Compound & Symmetry & Functional & Average volume per atom [A^3/atom] & lab value \\
\hline
tetraberyllium boride (Be4B) & P4/nmm & DFT-LDA & 7.5 & volume 8.00 Å³/atom (diffraction) \\
lanthanum tetraboride (LaB4) & P4/mbm & SCAN & 11.1 & volume 11.21 Å³/atom (diffraction) \\
double perovskite Ba2EuSbO6 & - & B3LYP & 15.8 & volume 15.29 Å³/atom (diffraction) \\
Ba4Ga4SnSe12 & P-421c & vdW-DF-cx & 28.5 & volume 28.69 Å³/atom (153 K, diffraction) \\